Bi3O4Cl in C2/c by revPBE → formation enthalpy -1.12 eV/atom
α-BeBr2 by revPBE+D3 → formation enthalpy -0.91 eV/atom [lab value: formation enthalpy = -353.5 kJ/mol (298.15 K)]
cubic TaC by LDA → formation enthalpy -0.69 eV/atom [lab value: formation enthalpy = -34.2 kcal/mol (NaCl type, 298 K)]
cochromite (Cr2CoO4) by r²SCAN+U → formation enthalpy -2.13 eV/atom [lab value: formation enthalpy = -1430 kJ/mol (298 K, thermochemical tables)]
In2EuAs2 in P6_3/mmc by r²SCAN → formation enthalpy -0.80 eV/atom
Bi12GeO20 in I23 by vdW-DF-cx → formation enthalpy -1.35 eV/atom
Sn2P2Se6 in P21/c by r²SCAN0 → formation enthalpy -0.30 eV/atom
orthorhombic PbCsBr3 in Pnma by vdW-DF2 (remark: it relaxed far from the starting structure) → formation enthalpy -1.42 eV/atom
lacunar spinel GaV4Se8 in F-43m by vdW-DF2 → formation enthalpy -0.70 eV/atom
Sn3Zr5 in P6_3/mcm by PBEsol → formation enthalpy -0.64 eV/atom [lab value: formation enthalpy = -570 kJ/mol, or -0.738 eV per atom]
A15 SnNb3 in Pm-3n by r²SCAN+rVV10 → formation enthalpy -0.25 eV/atom [lab value: NbSn0.3333 (alloy, Pm-3n): formation enthalpy = -21.59 kJ/mol (298 K, Knudsen effusion mass spectrometry at high temperature)]
Ag8SnSe6 in Pmn21 by B3LYP (remark: it relaxed far from the starting structure) → formation enthalpy -0.26 eV/atom [lab value: formation enthalpy = -320.4 kJ/mol (EMF with Ag4RbI5 solid electrolyte)]